{"compound": "Ga", "space_group": "Cmcm", "system": "under an applied pressure of 9 GPa", "method": "PET-OMat-S (machine-learned potential)", "remark": "doubtful: it relaxed to a cell whose proportions differ from the given one's by over 8%", "volume [Å³/atom]": 16.7, "expt.": "Ga (Cmcm) at ambient pressure: volume = 18.68 Å³/atom (257 K, diffraction)"}
{"compound": "InRhIrTi", "space_group": "I-4m2", "system": "(001)-plane biaxial strain: +1%", "method": "PET-OMAD-S (machine-learned potential)", "volume [Å³/atom]": 15.5}
{"compound": "LuInB2O6", "space_group": "R-3", "method": "GGA-PBEsol", "static dielectric constant": 11.4}
{"compound": "Au2HfSc", "space_group": "Fm-3m", "method": "GGA-PBEsol", "Poisson's ratio (Hill average)": 0.394, "longitudinal speed of sound in a polycrystal [km/s]": 3.655, "transverse speed of sound in a polycrystal [km/s]": 1.530, "elastic Debye temperature [K]": 193.4}
{"compound": "Zn2Hg2MgTe5", "space_group": "Imm2", "method": "HSE", "computed smallest direct gap [eV]": 1.123}
{"compound": "Si3C", "space_group": "P-3m1", "system": "ε_[11-20] = +3%, uniaxial", "method": "GFN1-xTB (tight binding)", "lowest optical phonon at the zone centre (negative if imaginary) [cm⁻¹]": 55.92}
{"compound": "LaBr2I", "space_group": "Cmcm", "method": "LDA", "remark": "doubtful: it relaxed to a cell whose proportions differ from the given one's by over 8%", "volume [Å³/atom]": 29.7}
{"compound": "Ca2P", "space_group": "Pnnm", "system": "on the lattice of Sr2P", "method": "GGA-PBEsol", "mean distance to the nearest neighbour [Å]": 2.956, "mean distance from the Ca site to its 3 nearest neighbours [Å]": 3.002}